DFT results

Within PET-OMat-S (machine-learned potential), Li5InN2Te [P4/mmm] (remark: without LO-TO splitting) is found to have a highest zone-center phonon frequency of 771 cm⁻¹.
Ti4PtSi3 [Pm, #6] was studied in SevenNet-l3i5 (machine-learned potential) (remark: without LO-TO splitting), where its highest zone-center phonon frequency equals 382 cm⁻¹.
Nb2Ta3 [I4/mmm, #139] was studied in PET-MAD-S 1.6 (machine-learned potential) (remark: without LO-TO splitting), where its highest zone-center phonon frequency equals 167 cm⁻¹.
wurtzite cadmium telluride (+1.6% biaxial strain in the (0001) plane, other dimensions held) was studied in WC (remark: without LO-TO splitting), where its highest zone-center phonon frequency equals 142 cm⁻¹. Experiment gives unstrained CdTe (F-43m) a highest zone-centre phonon of 141 cm⁻¹ (Raman scattering).
Within DFT-PBEsol, LiNbO2 [P63/mmc] (+2% biaxial strain in the (0001) plane) (remark: without LO-TO splitting) is found to have a highest zone-center phonon frequency of 678 cm⁻¹.
A 2D sheet of CuTe (copper monotelluride) (+4.5% biaxial strain in its plane) was studied in DFT-PBE (remark: without LO-TO splitting), where its highest zone-center phonon frequency equals 171 cm⁻¹.
Within DFT-PBEsol, MgZnO2 [P3m1, #156] (+3% biaxial strain in the (0001) plane) (remark: without LO-TO splitting) is found to have a highest zone-center phonon frequency of 513 cm⁻¹.
Ta4VC5 [R-3m, #166] was studied in PET-OMat-S (machine-learned potential) (remark: without LO-TO splitting), where its highest zone-center phonon frequency equals 646 cm⁻¹.